DFT results

With r2SCAN meta-GGA, we obtain for ordered Sr<sub>0.5</sub>Ca<sub>0.5</sub>RuO<sub>3</sub> (I-42m) (remark: doubtful: it includes the strain energy of another functional's geometry) a formation energy of -2.1 eV/atom.

With DFT (PBEsol), we obtain for trigonal Te (P3121) an average volume per atom of 32 Å^3/atom. Measurements on Te (P3121) find a volume of 33.77 Å³/atom (diffraction).

Calculations on the (0 1 0) surface plane of ordered Hg<sub>0.4</sub>Zn<sub>0.6</sub>Se<sub>0.2</sub>Te<sub>0.8</sub> (Imm2) (8.7-Å-thick slab) with PBE+D3 yield an E<sub>vac</sub> − E<sub>VBM</sub> of 4.9 eV.

With PBE+rVV10L, we obtain for the (1 1 0) surface plane of bcc gold (11.5-Å-thick slab) a workfunction of 5.2 eV. Experiment gives Au (fcc, Fm-3m) a work function of 5.37 eV ((110) face).

Calculations on caesium hexachloroplumbate(IV) (Cs<sub>2</sub>PbCl<sub>6</sub>) (I4/mmm) with PBE+D3 (remark: doubtful) yield a direction-averaged hole mass m<sub>h</sub> (harmonic mean) of 1.707 m_e.

Calculations on the neutral point defect Zr<sub>Ti</sub> in ordered Zr<sub>0.75</sub>Ti<sub>0.25</sub>N (Pm-3m) (32 atoms per supercell, pure elements as reference) with DFT (PBE) yield a formation energy of -0.4 eV.

With r2SCAN meta-GGA, we obtain for the (110) surface of delta-TiH2 (Fm-3m) (10.8 Å film) an average DOS within approximately ±0.2 eV of the Fermi level of 0.498 states/eV per atom.

Calculations on a neutral Zr vacancy in Zr3N4 (I-43d) (28-atom cell, N-rich) with r2SCAN meta-GGA (remark: doubtful: it includes the strain energy of another functional's geometry) yield a formation energy of 8.2 eV.

With HSE06@PBE, we obtain for a two-dimensional (2D) nanosheet of ordered Sn<sub>0.5</sub>Ge<sub>0.5</sub>S<sub>0.5</sub>Se<sub>1.5</sub> (Cm) (2-layer-thick film) (remark: doubtful) an E<sub>vac</sub> − E<sub>VBM</sub> of 6.4 eV.

With DFT (PBEsol), we obtain for the (0 1 0) surface plane of InGa<sub>2</sub>P<sub>2</sub>As (Cm) (8.0-Å-thick slab) an E<sub>vac</sub> − E<sub>VBM</sub> of 5.2 eV.

Calculations on the (0001) surface plane of hcp iridium (20.0-Å-thick slab) with DFT (PBE) yield a surface energy σ of 2.2 J m⁻².

Calculations on MgCdZnO3 (C2/m) with PBEsol+D3 yield a theoretical bandgap energy of 0.9 eV.

Calculations on Ni<sub>2</sub>CuSn (Ama2) with DFT (PBEsol) yield a lattice parameter a of 4.242 Å, a length of lattice vector b of 9.209 Å, a c-axis lattice parameter of 5.251 Å, a ρ of 9.703 g/cm^3, an average nearest-neighbor distance of 2.534 Å and a minimum nearest-neighbour distance of 2.508 Å.

Calculations on Ta substituting for Sc in ScCd3 (P63/mmc) (1 in 6) with DFT (PBE) yield a lattice parameter a of 6.346 Å, a c-axis lattice parameter of 4.900 Å, a mean dopant–neighbour distance over the 12 closest atoms of 3.084 Å and a relative variation of the volume per atom of -1.660 %.

With r2SCAN meta-GGA, we obtain for the (0 0 1) surface plane of ordered NiGe<sub>0.5</sub>Si<sub>0.5</sub> (P2<sub>1</sub>/m) (5.7-Å-thick slab) a workfunction of 4.5 eV.

Calculations on the (0 1 0) surface plane of CoNiCu (Imm2) (3.6-Å-thick slab) with DFT (PBE) yield a theoretical bandgap energy of 0.0 eV.